Simulation summary

BiInTe2 (bismuth indium telluride) (space group R3m, No. 160) was studied in r²SCAN+rVV10, where its atomic volume equals 34.2 Å3/atom. Within r²SCAN+rVV10, RuGa2 (space group Fm-3m) is found to have an atomic volume of 16.4 Å3/atom. DyS2 (dysprosium sulfide) (space group P4/nmm, No. 129) was studied in r2SCAN, where its atomic volume equals 19.6 Å3/atom. Sc8Se3S4 (space group C2/m) was studied in r²SCAN+rVV10, where its atomic volume equals 19.5 Å3/atom. AgCdInSe3 (silver cadmium indium selenide) (space group Cm, No. 8) was studied in r²SCAN+rVV10, where its atomic volume equals 27.9 Å3/atom. Within r²SCAN+rVV10, PtIn2 (space group Fm-3m) is found to have an atomic volume of 21.6 Å3/atom. In experiments on it, the volume is 21.48 Å³/atom (diffraction). Within r2SCAN, Pd5B (space group P21/c) is found to have an atomic volume of 13.8 Å3/atom. Within r2SCAN, Nd2InTe (neodymium indium telluride) (space group R-3m, No. 166) is found to have an atomic volume of 32.5 Å3/atom. Y5AsS4 (space group Immm, No. 71) was studied in r2SCAN, where its atomic volume equals 21.8 Å3/atom. Mo5Mn6Si8 (space group Pnma) was studied in r2SCAN, where its atomic volume equals 13.0 Å3/atom. Within r²SCAN+rVV10, Ca2TiN2 (calcium titanium nitride) (space group P-3m1, No. 164) is found to have an atomic volume of 15.5 Å3/atom. RhIr4 (space group I4/m) was studied in r2SCAN, where its atomic volume equals 14.1 Å3/atom. orthorhombic Ba2SiO4 was studied in r2SCAN, where its atomic volume equals 16.0 Å3/atom. Measurements on it find a volume of 15.84 Å³/atom (diffraction). Pb3Te2Br2 (space group R-3m) was studied in vdW-DF-cx, where its atomic volume equals 34.4 Å3/atom. Within r2SCAN, La2BiN (lanthanum bismuth nitride) (space group P4/nmm, No. 129) is found to have an atomic volume of 27.9 Å3/atom. N3SO2F (space group Cc) was studied in r²SCAN+rVV10, where its atomic volume equals 13.6 Å3/atom. Fe4CoGa intermetallic (space group P4/mmm, No. 123) was studied in r2SCAN, where its atomic volume equals 11.9 Å3/atom. Bi2SnTe4 (space group R-3m) was studied in r²SCAN+rVV10, where its atomic volume equals 33.9 Å3/atom. Ca47MnSn16O16 (calcium manganese tin oxide) (space group I4/mmm, No. 139) was studied in r2SCAN, where its atomic volume equals 22.2 Å3/atom. Within HSE06, Ca6ThO8 (calcium thorium oxide) (space group Fm-3m, No. 225) is found to have an atomic volume of 15.5 Å3/atom. CuCd3AlTe5 (copper cadmium aluminum telluride) (space group C222_1, No. 20) was studied in r²SCAN+rVV10, where its atomic volume equals 31.4 Å3/atom. Ca12Bi7Ge12AsO48 (space group R-3) was studied in r²SCANh, where its atomic volume equals 13.4 Å3/atom. La2Al17 intermetallic (space group R-3m, No. 166) was studied in r²SCAN+rVV10, where its atomic volume equals 18.3 Å3/atom. Ba2InI (barium indium iodide) (space group Cmcm, No. 63) was studied in r²SCAN+rVV10, where its atomic volume equals 42.2 Å3/atom. Within r2SCAN, Mg2V2O7 (space group P-1) is found to have an atomic volume of 11.4 Å3/atom. As measured, Mg2V2O7 (P-1) has a volume of 12.13 Å³/atom (diffraction). ZnIn2GeN4 (space group Pc) was studied in r2SCAN, where its atomic volume equals 13.3 Å3/atom. Ta4Fe4Si7 (space group I4/mmm) was studied in r²SCAN+rVV10, where its atomic volume equals 13.0 Å3/atom. Within r2SCAN, SrMgSn intermetallic (space group Pnma, No. 62) is found to have an atomic volume of 29.6 Å3/atom. Experiment gives SrMgSn (Pnma) a volume of 29.35 Å³/atom (diffraction). Within r²SCAN+rVV10, TiMoC2 (titanium molybdenum carbide) (space group R-3m, No. 166) is found to have an atomic volume of 10.1 Å3/atom. Within r²SCAN+D4, Gd2SeBr2 (space group R-3m, No. 166) is found to have an atomic volume of 28.6 Å3/atom. Nb2Cr2C3 (space group C2/m) was studied in r²SCAN+rVV10, where its atomic volume equals 11.0 Å3/atom. YCu2ScTe4 (space group P3m1) was studied in r²SCAN+rVV10, where its atomic volume equals 26.7 Å3/atom.